Computed values

hexagonal AgCl (silver chloride) [P63mc, no. 186] by DFT (LDA) (remark: without LO-TO splitting) → ω_max(Γ) 224 cm⁻¹; vs measured: AgCl (Fm-3m): highest zone-centre phonon = 119 cm⁻¹ (25 K, far-infrared reflection)
In4GaAl3Sb8 [I-4m2] by PET-MAD-S 1.6+D3(BJ) (machine-learned potential) → G_Hill 22.74 GPa, VRH-averaged elastic modulus E 58.81 GPa, single-crystal elastic constant C11 82.68 GPa, single-crystal elastic constant C12 22.51 GPa, single-crystal elastic constant C13 37.37 GPa, single-crystal elastic constant C33 66.90 GPa